Mg$_{3}$SiO (space group Pm$\bar{3}$m, #221)
functional: LDA
volume: 14 Å³/atom

Mn5Ga (space group Cmmm), +0.5% biaxial strain in the (001) plane
functional: GGA-PBEsol
volume: 11 Å³/atom

LaAuZn$_{2}$Si (space group Imm2, #44), -1.2% [100] uniaxial strain
functional: r²SCAN
volume: 19 Å³/atom

CuScAlSe2Te2 (space group C2)
functional: PET-MAD-S 1.6 (machine-learned potential)
volume: 28 Å³/atom

Sr$_{2}$Ca$_{2}$Sb$_{2}$S (space group I4/mmm, #139)
functional: BEEF-vdW
volume: 34 Å³/atom

Sr6TaSe8 (space group Fm-3m)
functional: SevenNet-0 (machine-learned potential)
volume: 32 Å³/atom

ilmenite-type ZnSiO3 (space group R-3)
functional: PET-MAD-S 1.6 (machine-learned potential)
volume: 9 Å³/atom
lab value: ZnSiO3 (C2/c): volume 11.05 Å³/atom (diffraction)

BaSr$_{3}$SeTe$_{3}$ (space group Amm2, #38), biaxial ε$_{∥}$ = -1%, (010) plane
functional: r²SCAN
volume: 37 Å³/atom